First-principles data

formula & symmetry & system & method & remark & result & experimental value \\
\hline
Gd3YO4F4 & Cm & - & DFT-HSE06 & - & maximum local spin moment 6.936 μB; mixing enthalpy with respect to R-3m GdOF and R-3m YOF 1.710 meV/atom & - \\
SrCaCd & P4/nmm & - & DFT-PBEsol & - & mean density of states in a window of roughly ±0.2 eV centred on E$_F$ 1.102 states/eV per atom & - \\
calcium magnesium silicide CaMgSi & F-43m & - & HSE12s & - & calculated energy gap 1.0 eV & CaMgSi (Pnma): band gap = 0.26 eV (photoemission) \\
ordered In$_{0.5}$Ga$_{0.5}$Se & R3m & - & rVV10 & - & lowest optical-branch frequency at the BZ center (negative for an imaginary mode) 18.99 cm⁻¹ & - \\
Au3TaS4 & P-43m & - & DFT-HSE06 & - & calculated energy gap 1.4 eV & - \\
beta-ZrSi & - & - & DFT-HSE06 & - & lowest optical-branch frequency at the BZ center (negative for an imaginary mode) 161.5 cm⁻¹ & - \\
lead magnesium iodide Pb$_2$MgI$_6$ & P-31m & - & rev-vdW-DF2 & - & cell volume per atom 42 Å^3/atom & - \\
Sn3H12GaN & R3m & - & vdW-DF2 & doubtful: the cell is unstable against strain in DFT & elastic stiffness c11 10.25 GPa; elastic stiffness c12 7.05 GPa; elastic stiffness c13 4.91 GPa; elastic stiffness c33 13.38 GPa; elastic stiffness c44 2.67 GPa & - \\
Mg3MoP4 & Pmn21 & +1% uniaxial strain along [100] & DFT-HSE06 & - & cell volume per atom 24 Å^3/atom & - \\
polar orthorhombic HfO$_2$ & Pca2$_1$ & [100], [010] shear strain component = +1.2% & DFT-PBEsol & - & lowest optical-branch frequency at the BZ center (negative for an imaginary mode) 119.6 cm⁻¹; mean clamped-ion dielectric constant 5.133; n$_∞$ (orientational average) 2.266 & unstrained HfO2 (phase not stated): electronic permittivity = 4 (refractive index squared), refractive index = 1.95 (infrared) \\
Ta-Au compound TaAu$_4$ & I4/m & - & DFT-HSE06 & - & lowest optical-branch frequency at the BZ center (negative for an imaginary mode) 79.92 cm⁻¹ & - \\
calcium rhodium cobalt boride Ca$_2$Rh$_3$Co$_2$B$_4$ & Fmmm & - & DFT-PBEsol & - & intrinsic resistivity at 300 K 37 μΩ-cm & - \\
Mg-Pt-In compound MgPt$_2$In & Pmm2 & - & BEEF-vdW & - & enthalpy of formation -0.6 eV per atom & - \\
magnesium mercury zinc sulfide MgHg$_2$Zn$_2$S$_5$ & Imm2 & - & DFT-PBEsol & - & lowest optical-branch frequency at the BZ center (negative for an imaginary mode) 18.67 cm⁻¹ & - \\
V$_6$CN$_5$ & Amm2 & - & r²SCAN+SOC & - & calculated energy gap 0.0 eV & - \\
LaW$_2$Ge$_2$C & P4/mmm & - & r²SCAN+SOC & - & mean density of states in a window of roughly ±0.4 eV centred on E$_F$ 0.400 states/eV per atom & - \\
Cs$_2$CdGeS$_4$ & I-4 & - & DFT-r2SCAN & - & enthalpy of formation -1.0 eV per atom & - \\
Rb-Ba-Bi compound RbBaBi & P4/nmm & - & PET-OMat-S+D3(BJ) (machine-learned potential) & without LO-TO splitting & highest Γ-point phonon frequency 93 cm⁻¹ & - \\
Ru-Ni-Ag-Al compound RuNiAgAl$_2$ & I4mm & (001) plane strained biaxially by +1.5% & DFT-PBEsol & - & cell volume per atom 14 Å^3/atom & - \\
CdZn$_3$STe$_3$ & Amm2 & - & DFT-HSE06 & - & CBM effective mass 0.15 m0 & - \\
L11 PtCu & - & P = 6 GPa & TM & - & cell volume per atom 13 Å^3/atom & - \\
Rh-Ni compound Rh$_2$Ni$_3$ & Immm & -1.5% biaxial strain parallel to (100), zero out-of-plane strain & DFT (LDA) & - & net magnetization 0.0 μB/atom & - \\
W-Mo-Pt compound WMo$_2$Pt & P4$_2$/mmc & - & DFT-PBEsol & - & elastic stiffness c33 565.5 GPa; elastic stiffness c44 61.80 GPa; Poisson's ratio ν$_H$ in the Hill approximation 0.346; longitudinal sound speed in the polycrystalline material 5.322 km s⁻¹; aggregate shear-wave velocity V$_S$ 2.582 km s⁻¹; Debye temperature derived from elastic moduli 347.8 K & - \\
gadolinium niobium oxide GdNbO$_4$ & P2/c & - & DFT-PBEsol & - & maximum local spin moment 6.872 μB & - \\
yttrium scandium indium nitride YScIn$_2$N$_4$ & I4/mmm & P = 16 GPa & DFT-PBEsol & without LO-TO splitting & highest Γ-point phonon frequency 543 cm⁻¹ & - \\
zinc indium germanide Zn$_5$InGe & P4/mmm & - & DFT-r2SCAN & - & mean density of states in a window of roughly ±0.2 eV centred on E$_F$ 0.304 states/eV per atom & - \\
potassium hafnium tungsten oxide K$_2$HfWO$_6$ & Fm-3m & - & DFT-PBEsol & - & Poisson's ratio ν$_H$ in the Hill approximation 0.242; longitudinal sound speed in the polycrystalline material 7.039 km s⁻¹; aggregate shear-wave velocity V$_S$ 4.106 km s⁻¹; Debye temperature derived from elastic moduli 578.8 K & - \\
RuPt & P4/mmm & +4.5% shear strain between [100] and [001] & PBEsol+DMFT & - & largest paramagnetic-state d-shell local moment at long times 0.238 μB; largest instantaneous d-shell magnetic moment 1.617 μB; quasiparticle mass enhancement 1.200 & - \\
strontium titanium fluoride SrTiF$_6$ & Fm-3m & - & SevenNet-0 (machine-learned potential) & - & enthalpy of formation -3.6 eV per atom & - \\
RbHg2InSe4 & I222 & - & DFT-HSE06 & - & cell volume per atom 34 Å^3/atom & - \\
manganese gold carbide Mn$_2$AuC & C2/m & - & DFT (LDA) & - & net magnetization 1.2 μB/atom & - \\
Ca-Mg compound Ca$_5$Mg & P-6m2 & - & MS1 & - & mean density of states in a window of roughly ±0.2 eV centred on E$_F$ 1.105 states/eV per atom & - \\